First-principles data

compound & symmetry & system & method & average volume per atom [A^3/atom] & experimental value \\
\hline
Ni$_{4}$Rh & I4/mmm & (001) biaxial strain, ε = +1% & r²SCAN & 11 & - \\
Cd$_{3}$MgSe$_{2}$Te$_{2}$ & Cmm2 & - & r²SCAN & 31 & - \\
Mo$_{4}$Nb$_{3}$Ta$_{2}$ & P$\bar{3}$m1 & - & r²SCAN-L & 17 & - \\
Ga$_{2}$Hf$_{6}$Ir & P$\bar{6}$2m & at 8 gigapascals & r²SCAN & 19 & - \\
BiScSe$_{3}$ & P2$_{1}$/m & - & LDA & 26 & - \\
BPZr$_{2}$ & Cmcm & - & MS1 & 16 & - \\
rock-salt GaN & Fm$\bar{3}$m & (110) biaxial strain, ε = -0.75% & r²SCAN+rVV10 & 9 & unstrained GaN (P63mc): volume = 11.52 Å³/atom (diffraction) \\
Hf$_{2}$Se$_{4}$Te$_{2}$Ti & Cm & - & r²SCAN+D3(BJ) & 26 & - \\
PbO2 & I41/amd & - & HSE06 & 16 & PbO2 (P42/mnm): volume = 13.88 Å³/atom (diffraction) \\
CdPbSe$_{4}$Sn$_{2}$ & P$\bar{1}$ & - & r²SCAN & 27 & - \\
Hf$_{2}$S$_{4}$Se$_{2}$Sn & P3m1 & - & HSE06+D3 & 24 & - \\
CuGaZr & P6$_{3}$/mmc & - & HISS+SOC & 17 & - \\